According to r²SCANh, ordered PbZnSe$_{0.5}$Te$_{1.5}$ [P$\bar{4}$m2] (at 1.5 GPa) has a computed band gap of 0.45 eV.
At the GW (G0W0 from HSE06) level, ordered Cd$_{0.5}$Zn$_{0.5}$Se$_{0.25}$Te$_{0.75}$ [Amm2] shows a computed band gap of 1.42 eV.
According to DFT (LDA), Al$_{4}$BPSb$_{4}$ [R3m] has a computed band gap of 0.00 eV.
According to AM05, the potassium thallium calcium bromide KTlCa$_{2}$Br$_{6}$ [R3] (on the lattice of KTlPb2Br6) has a computed band gap of 4.25 eV.
At the DFT-HSE06 level, ZnGa2S2TeSe [P1] (+1.6% uniaxial strain along [001], other dimensions held) shows a computed band gap of 2.49 eV.
According to BEEF-vdW, the Cd-Mg compound CdMg$_{5}$ [P$\bar{6}$2m] has a computed band gap of 0.00 eV.
In experiments on unstrained Ni3In (P63/mmc), the band gap is 0 eV (a metal, no gap). According to DFT-HSE06, Ni3In [Pm-3m] (+3.6% shear strain between [110] and [001]) has a computed band gap of 0.00 eV.
In experiments on Kr (solid, Fm-3m) at ambient pressure, the band gap is 11.6 eV (single crystal). At the DFT (LDA) level, Kr [Im$\bar{3}$m] (at 1 GPa) shows a computed band gap of 6.91 eV.
According to HISS, ordered Hf$_{2.5}$Ti$_{0.5}$Rh$_{4}$In [P2/m] (-1.2% biaxial strain in the (100) plane) has a computed band gap of 0.00 eV.
According to GAM, C4H8N2OS [P21/c] (at 4 GPa) has a computed band gap of 2.70 eV.
At the DFT-HSE06 level, the K-Hg-Bi compound KHg$_{4}$Bi$_{3}$ [P4/mmm] (-1.5% biaxial strain in the (001) plane) shows a computed band gap of 0.00 eV.
Measurements on SnTe (rock salt) find a band gap of 0.18 eV (300 K, direct). At the HSEsol level, SnTe [Pm-3m] shows a computed band gap of 0.00 eV.